Calculated properties

WO3 (Pm-3m) by BLYP -> transverse acoustic velocity v$_{T}$ in polycrystalline form 4.216 km s⁻¹, θ$_{D}$ from the mean sound velocity 575.4 K; vs experiment: WO3 (phase not stated): Debye temperature 380 K (1 to 55 K, calorimetric, heat capacity)
rhombohedral In$_{7}$P$_{5}$As$_{2}$ (R3m, No. 160), under uniaxial strain of -1.2% in the [0001] direction by GFN1-xTB (tight binding) -> mean atomic volume 26.8 Å³ per atom
2H-WSe2 (P63/mmc) by r²SCAN+rVV10 (remark: doubtful: two programs disagree under rev-vdW-DF2) -> ρ 9.110 g/cm3; vs experiment: density 9 g/cm³ (hexagonal)
trigonal In$_{4}$GaAlSb$_{6}$ (P3m1, No. 156) by DFT (PBEsol) -> formation energy per atom -0.06 eV per atom
Mg3Hg3Se5S (Cm) by GLLB-SC -> m$_{h}$* (harmonic average over directions) 0.260 mₑ
Zr3SiO8 (P-43m), on the lattice of Zr3TiO8 by PBE0 -> calculated minimum direct energy gap 6.354 eV
monoclinic ordered PtGe$_{0.375}$Si$_{0.625}$ (Pm, No. 6) by PET-MAD-S 1.6 (machine-learned potential) (remark: without LO-TO splitting) -> highest phonon wavenumber at q = 0 (without LO–TO splitting) 376 1/cm
anatase TiO2 (I41/amd) by GFN1-xTB (tight binding) -> mean atomic volume 10.2 Å³ per atom; vs experiment: volume 11.36 Å³/atom (diffraction)